DFT results

Mn8CoNi3Al4 (P-43m)
functional: SevenNet-0 (machine-learned potential)
atomic volume: 12.0 Å^3/atom

Y6N5F (C2/m), (001)-plane biaxial strain: +2%
functional: DFT (r2SCAN)
atomic volume: 15.1 Å^3/atom

Ta2Nb7 (C2/m), at 2 GPa
functional: r²SCAN+SOC
atomic volume: 17.8 Å^3/atom

Nb2MoO8 (Cmm2)
functional: CHGNet 0.3.0 (machine-learned potential)
atomic volume: 14.7 Å^3/atom

MoCoIrGe (F-43m)
functional: OFR2
atomic volume: 13.2 Å^3/atom

Hf5RhRu4 (P4/mmm), (001)-plane biaxial strain: -1%
functional: PET-OMat-S (machine-learned potential)
atomic volume: 16.9 Å^3/atom

plutonium monosilicide (Pnma)
functional: DFT (r2SCAN)
atomic volume: 22.4 Å^3/atom
measured: volume = 21.85 Å³/atom (diffraction)

Cs2PdF3Br (Amm2), (001)-plane biaxial strain: -2.25%
functional: hybrid DFT (HSE06)
atomic volume: 26.8 Å^3/atom

Co3PtCu4 (P2/m), (001)-plane biaxial strain: -0.8%
functional: PET-OMat-S (machine-learned potential)
atomic volume: 12.0 Å^3/atom

BaSrW2O8 (I-4)
functional: hybrid DFT (HSE06)
atomic volume: 15.9 Å^3/atom

AgAuNiSn (P3m1)
functional: MACE-MPA-0 (machine-learned potential)
atomic volume: 18.4 Å^3/atom

Hf3ZrN4O2 (Amm2)
functional: MACE-MPA-0 (machine-learned potential)
atomic volume: 17.7 Å^3/atom

CrPt2 (Immm)
functional: SevenNet-0 (machine-learned potential)
remark: not the ground state; doubtful: it relaxed to a cell whose proportions differ from the given one's by over 8%
atomic volume: 14.4 Å^3/atom

BaSbAs2 (C2/m), under 2 GPa pressure
functional: DFT (r2SCAN)
atomic volume: 28.8 Å^3/atom

Sb4Te2S (R-3m)
functional: r²SCAN+D3(BJ)
atomic volume: 30.3 Å^3/atom

laitakarite (Bi4Se3) (R-3m), uniaxial [11-20] strain of -1.2%
functional: PET-MAD-S 1.6+D3(BJ) (machine-learned potential)
atomic volume: 30.9 Å^3/atom
measured: unstrained Bi4Se3 (R-3m): volume = 30.08 Å³/atom (diffraction)

NbCo4Ge5 (P4/mmm)
functional: PET-OMat-S (machine-learned potential)
atomic volume: 13.4 Å^3/atom

Ta5WMn4 (P4/mmm)
functional: HISS
atomic volume: 14.7 Å^3/atom

wurtzite-stannite copper zinc tin sulfide, (010)-plane biaxial strain: -1.2%
functional: DFT (r2SCAN)
atomic volume: 19.6 Å^3/atom
measured: unstrained Cu2ZnSnS4 (I-4): volume = 20.02 Å³/atom (293 K, diffraction)

TiNb9 (P4/mmm)
functional: DFT-PBEsol
atomic volume: 17.4 Å^3/atom

CsNaBr2 (P4/nmm), (001)-plane biaxial strain: +0.75%
functional: hybrid DFT (HSE06)
atomic volume: 40.0 Å^3/atom

Ti3MoAl8 (Cm)
functional: DFT-PBEsol
atomic volume: 15.4 Å^3/atom

Ga4Sb3N (Pm-3m)
functional: DFT (LDA)
atomic volume: 19.9 Å^3/atom

Ga6AlBN4As4 (P1), +3% biaxial strain in the (001) plane
functional: DFT-PBEsol
atomic volume: 16.0 Å^3/atom

iron hemiboride (I4/mcm), (001)-plane biaxial strain: +2.4%
functional: DFT-PBEsol
atomic volume: 8.9 Å^3/atom
measured: unstrained Fe2B (I4/mcm): volume = 9.24 Å³/atom (diffraction)

MgCdSn2O4 (Cmmm)
functional: DFT (r2SCAN)
atomic volume: 14.1 Å^3/atom

Ti6CuTeSe (P-6)
functional: r²SCAN+SOC
atomic volume: 16.7 Å^3/atom

InGaB2As4 (P1)
functional: DFT-PBEsol
atomic volume: 19.0 Å^3/atom

Ag2HgGeSeTe3 (P1)
functional: DFT-PBEsol
atomic volume: 29.8 Å^3/atom

RhCu5 (R32)
functional: hybrid DFT (HSE06)
atomic volume: 12.3 Å^3/atom

Ge4SSe2Te (P4mm)
functional: PET-MAD-S 1.6 (machine-learned potential)
atomic volume: 23.5 Å^3/atom

Co4Rh (I4/m)
functional: DFT-PBEsol
atomic volume: 11.2 Å^3/atom